Simulation summary

1. fcc Ir (space group Fm-3m): DFT-HSE06 Debye temperature 464 K; vs experiment: Debye temperature = 425 K (fcc, 0 K)
2. rock-salt NaCl (space group Fm-3m): r2SCANh Debye temperature 328 K; vs experiment: Debye temperature = 300 K (calorimetric)
3. chalcopyrite copper iron sulfide: DFT-HSE06 Debye temperature 317 K; vs experiment: Debye temperature = 319 K (tetragonal chalcopyrite, ceramic, 300 K, from elastic constants, derived from ultrasonic sound velocities)
4. LaCoGe3 (space group I4mm): PBE0 Debye temperature 379 K
5. hexagonal europium indium arsenide EuIn2As2 (space group #194): HSE06+D3 Debye temperature 260 K
6. cubic Laves phase Zn2Zr: r2SCANh Debye temperature 414 K; vs experiment: Debye temperature = 340 K (single crystal, calorimetric, T^3 term of the specific heat below 7 K)
7. rock-salt samarium monotelluride, 4f electrons in the valence: PBE0 Debye temperature 190 K; vs experiment: Debye temperature = 151 K (NaCl type, 298 K, diffraction, X-ray Debye-Waller factors)
8. tetragonal iron selenide: r2SCAN0 Debye temperature 193 K; vs experiment: Debye temperature = 223 K (in the orthorhombic phase below about 90 K, from the low-temperature heat capacity, on a single crystal)
9. Y3Fe5O12 (space group Ia-3d): B3LYP Debye temperature 562 K; vs experiment: Debye temperature = 562 K (garnet, from elastic constants)
10. B2 cesium chloride: r2SCAN0 Debye temperature 168 K; vs experiment: Debye temperature = 174 K (CsCl structure, calorimetric, near 0 K, low-temperature specific heat)
11. cubic potassium silicide K4Si23 (space group #223): HSE06+D3 Debye temperature 603 K; vs experiment: Debye temperature = 577 K (type-I clathrate)
12. Heusler SnNbNi2: r2SCANh Debye temperature 335 K; vs experiment: Debye temperature = 208 K (Heusler)
13. A15 V3Ir (space group Pm-3n): r2SCANh Debye temperature 522 K; vs experiment: Debye temperature = 460 K (calorimetric, specific heat)
14. CrP4 (space group C2/c): r2SCANh Debye temperature 637 K
15. BaMn2Sb2 (space group I4/mmm): r2SCAN0 Debye temperature 206 K; vs experiment: Debye temperature = 202 K (tetragonal ThCr2Si2-type, calorimetric, heat capacity)
16. rock-salt silver chloride: HSE06+D3 Debye temperature 158 K; vs experiment: Debye temperature = 180 K (calorimetric, fit at T near theta/2)
17. hexagonal palladium silicide (space group #189): r2SCANh Debye temperature 336 K; vs experiment: Debye temperature = 337 K (calorimetric, low-temperature specific heat)
18. Tl-2212 (Tl-2212): PBE0 Debye temperature 346 K; vs experiment: Debye temperature = 250 K (calorimetric, low-temperature limit, approximate)
19. C15 Zn2Hf (space group #227): r2SCANh Debye temperature 363 K; vs experiment: Debye temperature = 289 K (cubic Laves, MgCu2 type, calorimetric, low-temperature heat capacity)
20. vulcanite copper monotelluride (space group #59): HSE06+D3 Debye temperature 243 K
21. cubic barium gold germanide Ba4Au3Ge20 (space group #223): r2SCANh (remark: perhaps far from converged in the k-mesh) Debye temperature 247 K; vs experiment: Debye temperature = 249 K (type-I clathrate, calorimetric, heat capacity)
22. beta-lead fluoride: DFT-HSE06 Debye temperature 231 K; vs experiment: Debye temperature = 218 K (β)
23. half-Heusler titanium cobalt antimonide: r2SCANh Debye temperature 443 K; vs experiment: Debye temperature = 417 K (half-Heusler, from elastic constants, sound velocity measurement)
24. α-niobium dioxide (space group #88): PBE0 Debye temperature 605 K; vs experiment: Debye temperature = 594.8 K (tetragonal, 296 K, from elastic constants, Hill average of measured single-crystal constants)
25. La2O2(SO4) (space group C2/c): r2SCAN0 Debye temperature 395 K; vs experiment: Debye temperature = 360 K (powder, calorimetric, common value for Y, La, Eu compounds, ±50 K)
26. hexagonal rhenium diboride (space group #194): r2SCAN0 Debye temperature 776 K; vs experiment: Debye temperature = 731 K (hexagonal ReB2 type, 295 K, from elastic constants, resonant ultrasound spectroscopy)
27. cubic sodium bromate (space group #198): B3LYP Debye temperature 300 K; vs experiment: Debye temperature = 247 K
28. corundum-type vanadium sesquioxide: HSEsol Debye temperature 695 K; vs experiment: Debye temperature = 621.3 K (α-Al2O3 type (trigonal), single crystal, 273 K, from elastic constants, from Hill average moduli, ultrasonic pulse)
29. zinc telluride: r2SCANh Debye temperature 232 K; vs experiment: Debye temperature = 225 K (cubic, single crystal)
30. rhombohedral nickel orthotellurate (space group #146): r2SCANh Debye temperature 571 K
31. galena (PbS) (space group Fm-3m): DFT-HSE06 Debye temperature 233 K; vs experiment: Debye temperature = 227 K (200 K, calorimetric)
32. orthorhombic lanthanum nickel boride LaNi12B6 (space group #36): B3LYP Debye temperature 502 K